Calculations on TiO2 (space group P6222) with PBE yield a lowest ω_opt(Γ) (< 0 if imaginary) of 12.80 cm^-1, a direction-averaged optical dielectric constant of 3.657, an isotropically averaged refractive index n(λ → ∞) of 1.912 and a linear birefringence (e-ray index minus o-ray index) of 0.036. In the lab, TiO2 (phase not stated) shows a refractive index of 2.71 (average index). In the lab, TiO2 (rutile, P42/mnm) shows an electronic permittivity of 7.37 (weighted mean over directions) and a size of the birefringence of 0.287 (visible).
Calculations on Zn₂NaKF₆ (space group #225) (at 6 GPa) with PET-OMAD-S (machine-learned potential) yield a lowest ω_opt(Γ) (< 0 if imaginary) of -126.8 cm^-1.
With PBEsol, we obtain for cubic perovskite potassium magnesium hydride (+1.5% biaxial strain in the (001) plane, other dimensions held) a lowest ω_opt(Γ) (< 0 if imaginary) of 180.6 cm^-1.
Calculations on Ni₆Ir₂GeSi₇ (space group #6) with SevenNet-l3i5 (machine-learned potential) yield a lowest ω_opt(Γ) (< 0 if imaginary) of 75.55 cm^-1.
Calculations on CuPt-ordered Ga₂AsSb (on the lattice of Al2AsSb) with PBE yield a lowest ω_opt(Γ) (< 0 if imaginary) of 48.78 cm^-1.
Calculations on A15 IrV₃ with PET-MAD-S 1.6 (machine-learned potential) yield a lowest ω_opt(Γ) (< 0 if imaginary) of 138.0 cm^-1.
Calculations on Li₄AsH (space group #88) (-1.5% uniaxial strain along [001]) with r²SCAN+D3(BJ)-ATM yield a lowest ω_opt(Γ) (< 0 if imaginary) of 88.19 cm^-1, a direction-averaged optical dielectric constant of 6.150 and an isotropically averaged refractive index n(λ → ∞) of 2.480.
With GFN1-xTB (tight binding), we obtain for LiC₆ (space group #191) (+3% biaxial strain in the (0001) plane, other dimensions held) a lowest ω_opt(Γ) (< 0 if imaginary) of 184.8 cm^-1.
Calculations on SrTiO₃ (strontium titanium oxide) (space group #99) with PBEsol yield a lowest ω_opt(Γ) (< 0 if imaginary) of -35.27 cm^-1, a direction-averaged optical dielectric constant of 6.268 and an isotropically averaged refractive index n(λ → ∞) of 2.504. When SrTiO3 (Pm-3m) is measured, the refractive index is 2.41 (visible light). When SrTiO3 (cubic perovskite, Pm-3m) is measured, the electronic permittivity is 5.1 (single crystal, ellipsometry).
Calculations on AlAu (space group #227) with PBEsol yield a lowest ω_opt(Γ) (< 0 if imaginary) of 67.39 cm^-1.
Calculations on Sn2C5Si (space group R3m) with PET-OMAD-S (machine-learned potential) yield a lowest ω_opt(Γ) (< 0 if imaginary) of 66.98 cm^-1.
Calculations on GaAlP2 (space group P3m1) (at 1.5 GPa) with PW91 yield a lowest ω_opt(Γ) (< 0 if imaginary) of 88.58 cm^-1.